First-principles data

NiPdCu8In2 (space group Immm, no. 71) was studied in HSEsol, where its average volume per atom equals 13.1 Å³ per atom.
MgZn4O5 (space group I-4m2, no. 119) was studied in r2SCAN+rVV10, where its average volume per atom equals 11.7 Å³ per atom.
Within HSE06, Ga2In5As2Sb5 (space group R3m) is found to have an average volume per atom of 31.4 Å³ per atom.
Within LDA, PdNiIn2 (space group Fm-3m) is found to have an average volume per atom of 15.7 Å³ per atom.
Within MACE-MPA-0 (machine-learned potential), Sr2CdO3 (space group I4/mmm) is found to have an average volume per atom of 16.3 Å³ per atom.
Within PET-MAD-S 1.6 (machine-learned potential), ScCuSi (space group P63/mmc) (-0.8% biaxial strain in the (0001) plane) is found to have an average volume per atom of 15.7 Å³ per atom.
Measurements on ZnSe (F-43m) find a volume of 22.76 Å³/atom (diffraction). ZnSe (space group I4/m) was studied in vdW-DF3-opt2, where its average volume per atom equals 27.1 Å³ per atom.
Within LDA, Cu3MoAs2 (space group P-4m2) is found to have an average volume per atom of 14.0 Å³ per atom.
Within PBEsol, Mg2PtAg (space group Fm-3m, no. 225) is found to have an average volume per atom of 16.4 Å³ per atom.
Within PET-OMAD-S (machine-learned potential), RuPt2 (space group I4/mmm, no. 139) is found to have an average volume per atom of 14.7 Å³ per atom.
LiTiRuAs (space group F-43m) was studied in optPBE-vdW, where its average volume per atom equals 13.9 Å³ per atom.
Within MACE-MPA-0 (machine-learned potential), Na2MgSnSe4 (space group I-4) (at 2 GPa) is found to have an average volume per atom of 27.3 Å³ per atom.
Within PET-OMat-S (machine-learned potential), HfTiCo2W2 (space group Imm2, no. 44) is found to have an average volume per atom of 15.4 Å³ per atom.
Within LDA, Pb3Ga2O6 (space group I4/mmm, no. 139) is found to have an average volume per atom of 13.5 Å³ per atom.
Within vdW-DF, LaInTe2 (space group R3m) (+1% uniaxial strain along [11-20]) is found to have an average volume per atom of 41.6 Å³ per atom.
Sr2AgP (space group R-3m) was studied in rMS-RPBEl, where its average volume per atom equals 34.9 Å³ per atom.
Within PBEsol, Al3BNP3 (space group Cm, no. 8) (at 4 GPa) is found to have an average volume per atom of 15.0 Å³ per atom.
MgHgSi2P4 (space group I-4, no. 82) was studied in PBEsol, where its average volume per atom equals 20.8 Å³ per atom.
Hf3Mg2 (space group R-3m, no. 166) was studied in TM, where its average volume per atom equals 21.0 Å³ per atom.
Within PBEsol, Co3PtNi2 (space group P3m1) is found to have an average volume per atom of 11.5 Å³ per atom.
Ca3N2 (space group P-3m1) (+1.2% biaxial strain in the (10-10) plane) was studied in r2SCAN, where its average volume per atom equals 17.3 Å³ per atom.
In the lab, BaS2 (C2/c) shows a volume of 29.04 Å³/atom (diffraction). Within r2SCAN, BaS2 (space group I4/mcm) is found to have an average volume per atom of 27.8 Å³ per atom.
Within r2SCAN+D3(BJ), ZrMoS4 (space group Pmmn, no. 59) (+1.2% uniaxial strain along [100]) is found to have an average volume per atom of 20.0 Å³ per atom.
CuAg (space group I41/amd, no. 141) was studied in PBEsol+D3(BJ), where its average volume per atom equals 13.5 Å³ per atom.